DFT results

formula & space group & case & functional & remark & highest-frequency Γ mode without LO–TO splitting [cm-1] & measured \\
\hline
TiTa$_2$CN$_2$ & P$\bar{3}$m1 & - & PBEsol & without LO-TO splitting & 684 & - \\
Mg$_4$PdAg & P4/mmm & - & MACE-MPA-0 (machine-learned potential) & doubtful: it relaxed to a cell whose proportions differ from the given one's by over 8%; without LO-TO splitting & 277 & - \\
FeCr$_2$S$_4$ (iron chromium sulfide) & C2/m & - & PBEsol & without LO-TO splitting & 450 & FeCr2S4 (cubic spinel, Fd-3m): highest zone-centre phonon = 380 cm⁻¹ (single crystal, FIR reflectivity) \\
CaSnTe2 & P4/mmm & - & r2SCAN & without LO-TO splitting & 167 & - \\
LiHg2AlSe4 & I-4 & +3% biaxial strain in the (110) plane, other dimensions held & r2SCAN & without LO-TO splitting & 340 & - \\
TiMoGeC$_3$ & P3m1 & biaxially strained by +1.6% in the (0001) plane & r2SCAN & without LO-TO splitting & 726 & - \\
CdSe (cadmium selenide) & Fm$\bar{3}$m & biaxially strained by -1.2% in the (110) plane & r2SCAN & without LO-TO splitting & 109 & unstrained CdSe (P63mc): zone-centre TO phonon = 20.6 meV (300 K) \\
KLuSe2 & P-3m1 & +2% biaxial strain in the (10-10) plane & PBEsol & without LO-TO splitting & 179 & - \\
Mg$_3$V$_2$O$_8$ (magnesium orthovanadate) & Cmce & biaxially strained by +1% in the (100) plane & r2SCAN & without LO-TO splitting & 922 & - \\
PbBi$_2$TiO$_6$ & R3 & - & r2SCAN & without LO-TO splitting & 619 & - \\
Ni3In2Bi & P6/mmm & - & SevenNet-0 (machine-learned potential) & without LO-TO splitting & 217 & - \\
GeSi3C4 & P-4m2 & +1.5% uniaxial strain along [001] & r2SCAN & without LO-TO splitting & 905 & - \\
AlB$_3$Sb$_3$As & Pm & - & SevenNet-l3i5 (machine-learned potential) & without LO-TO splitting & 632 & - \\
KZn2BO3Cl2 & R32 & +0.75% biaxial strain in the (0001) plane & HSE06 & without LO-TO splitting & 1272 & - \\
Ta$_2$Co & I4/mcm & biaxially strained by +2% in the (110) plane & r2SCAN & without LO-TO splitting & 305 & - \\
NiGe (nickel germanide) & P2$_1$3 & constrained to the NiSi lattice & PBEsol & without LO-TO splitting & 317 & - \\
YAu$_2$Zn$_3$ & P6/mmm & - & PBEsol & without LO-TO splitting & 241 & - \\
SrCa3Zn2 & P4/mmm & - & PBEsol & without LO-TO splitting & 181 & - \\
Sr2CuZn & R3m & on the lattice of Sr2PtZn & r2SCAN & without LO-TO splitting & 155 & - \\
CdZn$_3$Se$_3$Te & Pmm2 & under uniaxial strain of -1.2% in the [010] direction & Stillinger-Weber (force field) & without LO-TO splitting & 321 & - \\
TiNbVW & F$\bar{4}$3m & under an applied pressure of 4.5 GPa & PBEsol & without LO-TO splitting & 251 & - \\
LaCo$_2$B$_2$ & I4/mmm & biaxially strained by -3% in the (001) plane & PBEsol & without LO-TO splitting & 640 & - \\
NaLa2CsTe4 & P2/m & - & B3LYP & without LO-TO splitting & 143 & - \\
Fe$_3$Ir$_4$Ga & P4/mmm & - & SevenNet-0 (machine-learned potential) & doubtful: it relaxed to a cell whose proportions differ from the given one's by over 8%; without LO-TO splitting & 255 & - \\